DFT results

compound	space group	case	theory	compression modulus [GPa]	experiment
pyrite-type rhodium diselenide	-	-	PET-OMAD-S (machine-learned potential)	125	-
hexagonal NbZrRuC	P-6m2, hexagonal	-	PET-MAD-S 1.6 (machine-learned potential)	210	-
AlB2-type MgB2	P6/mmm	-	DFT (PBEsol)	153	bulk modulus = 155 GPa (hexagonal MgB2 (AlB2 type), powder, 300 K, synchrotron x-ray diffraction in diamond anvil cell)
hexagonal Pd2CuIn	P-6m2, hexagonal	-	PET-OMAD-S (machine-learned potential)	131	-
trigonal HgZnSSe	P3m1, trigonal	-	Stillinger-Weber (force field)	68	-
tetragonal platinous sulfide (PtS)	P42/mmc, tetragonal	-	PET-OMAD-S (machine-learned potential)	135	-
BeHgS2	R3m	+1.2% uniaxial strain along [0001]	DFT (PBEsol)	69	-
cubic beryllium telluride (BeTe)	F-43m, cubic	-	DFT (PBEsol)	60	bulk modulus = 66.8 GPa
trigonal SnSi2	P3m1, trigonal	-	DFT (PBEsol)	68	-
tetragonal TaMo2	I4/mmm, tetragonal	-	PET-OMAD-S (machine-learned potential)	235	-
tetragonal Ti3NbCN3	P4mm, tetragonal	-	DFT (PBEsol)	301	-
tetragonal rutile tin(IV) oxide	-	under 8 GPa pressure	DFT (PBEsol)	230	SnO2 (rutile, P42/mnm) at ambient pressure: bulk modulus = 212.3 GPa
Li	Im-3m	-	AM05	13	bulk modulus = 11.6 GPa (300 K)
tetragonal ordered AlAs0.25P0.75	P-4m2, tetragonal	-	PET-MAD-S 1.6 (machine-learned potential)	76	-
cubic ordered Cd0.25Hg0.75S	P-43m, cubic	-	DFT (PBEsol)	61	-
RuNi	R-3m	-	DFT (PBEsol)	285	-
tetragonal HfZr2N3	I4/mmm, tetragonal	-	MACE-MPA-0 (machine-learned potential)	258	-
Nb	Im-3m	-	DFT (PBE)	172	bulk modulus = 170 GPa (bcc)
PdAgSn2	P-3m1	-	PET-OMat-S (machine-learned potential)	64	-
trigonal CaGaSnH	P3m1, trigonal	-	PET-OMAD-S (machine-learned potential)	45	-
ε-ZrH2	I4/mmm	-	PET-OMAD-S (machine-learned potential)	128	bulk modulus = 125 GPa
Pt	Fm-3m	-	DFT (PBEsol)	293	bulk modulus = 277 GPa (298 K)
cubic LuAuSn	F-43m, cubic	-	PET-OMAD-S (machine-learned potential)	91	-
hexagonal dilithium peroxide	P63/mmc, hexagonal	-	PET-OMAD-S (machine-learned potential)	77	bulk modulus = 94.77 GPa (powder, synchrotron XRD in a diamond anvil cell to 57 GPa)